Simulation summary

| Compound | Space group | System | Method | Remark | Result | experiment |
|---|---|---|---|---|---|---|
| double perovskite Sr2CoWO6(100) surface | I4/m, tetragonal | 5.5-Å-thick slab | LDA | not the ground state | E_vac − E_CBM 4.02 eV | - |
| NiAu3 | P4/mmm, tetragonal | neutral C interstitial (C_i), calculated in a cell of 32 atoms | AM05 | doubtful: the average over energy may be far from the value at the Fermi level itself, and can even change the other way | average DOS within approximately ±0.4 eV of the Fermi level 0.579 states/eV per atom | - |
| 3R-ScCuO2 | - | Al incorporated on the Cu sublattice (Al_Cu), 1 out of 7 | r2SCAN+rVV10 | doubtful | calculated widest DOS gap near the Fermi level EF 0.943 eV | undoped ScCuO2 (3-layer polytype, R-3m): optical gap = 3.88 eV (powder, UV-vis absorption spectra) |
| LaRhGa(10-10) surface | P-62m, hexagonal | 18.4-Å-thick slab | PBEsol | - | work function φ 2.71 eV | - |
| FePt2Ni8(100) surface | C2/m, monoclinic | 6.2-Å-thick slab | r2SCAN | - | work function φ 4.87 eV | - |
| TaW3Co6 | P1 | - | PET-OMat-S (machine-learned potential) | - | polycrystalline shear wave velocity 2.209 km/s; Debye temperature ΘD from the average sound velocity 316.9 K | - |
| Nb2V3Tl | Amm2, orthorhombic | - | PET-OMat-S (machine-learned potential) | - | compression modulus 148 GPa | - |
| La3InSn3 | C2/m, monoclinic | - | PBEsol | without LO-TO splitting | top zone-centre optical mode 149 cm^-1 | - |